First-principles data

[r2SCAN+rVV10] Hg2SiTe4 in I-42m: formation energy per atom = -0.06 eV/atom
[r²SCAN] W5CoC6 in P-62m: magnetic moment = 0.00 μ_B/atom
[r2SCAN+D4] PBrF4 in Cmcm: formation energy per atom = -2.28 eV/atom
[r²SCAN] CeCo2P2 in I4/mmm: calculated density = 7.42 g cm⁻³, E_hull (compound itself excluded from the hull) = -44 meV/atom, cohesive energy per atom = 5.06 eV/atom, density of states at the Fermi level = 0.20 per eV per atom
[HSEsol] BaTaS3 in P63/mmc: magnetic moment = 0.00 μ_B/atom
[r²SCAN] LiEuTi2O6 in R3: calculated density = 4.79 g cm⁻³, cohesive energy per atom = 6.17 eV/atom
[HSE] LuAuO2 in P63/mmc: theoretical minimum vertical gap between the valence and conduction bands = 3.58 eV, calculated density = 10.62 g cm⁻³, E_hull (compound itself excluded from the hull) = 30 meV/atom
[r²SCAN] YCuAl2 in Cmcm: magnetic moment = 0.00 μ_B/atom
[r2SCAN+U] SrLaNiRuO6 in R3: magnetic moment = 0.00 μ_B/atom
[HSE06 with spin-orbit coupling] Li4WO5 in I4: energy gap Eg from the HSE06 hybrid functional with spin–orbit interaction = 4.81 eV, valence-band-edge spin splitting calculated with HSE06 = 4 meV, HSE06 spin splitting at the conduction band minimum = 7 meV, HSE06 Rashba coefficient αR at the CBM = 0.08 eV Å, fraction of the CBM spin texture along a single axis (HSE06) = 86 %, overall weight of one spin axis in the CB-edge spin texture with the HSE06 hybrid functional = 45 % [observed: Li4WO5 (P-1): band gap = 4.12 eV (powder, UV-Vis diffuse reflectance)]
[HSE] Li2MnBeP2 in P4/nmm: theoretical minimum vertical gap between the valence and conduction bands = 2.01 eV
[r²SCAN] MgPtAu4 in P-6: magnetic moment = 0.00 μ_B/atom